DFT-PBE run on AlB2-type ZrB₂, uniaxial [112̄0] strain of +3.6% (remark: without LO-TO splitting) finished: highest zone-center phonon frequency = 756 cm-1
DFT (LDA) run on GeSSe (P3m1) (remark: without LO-TO splitting) finished: highest zone-center phonon frequency = 349 cm-1
WC run on cubic WO₃ (remark: without LO-TO splitting) finished: highest zone-center phonon frequency = 601 cm-1
DFT-PBE run on zincblende CdS (remark: without LO-TO splitting) finished: highest zone-center phonon frequency = 217 cm-1; vs lab value: CdS (F-43m): highest zone-centre phonon = 246 cm⁻¹ (film, 4.1 nm, 100 K, in situ resonant Raman)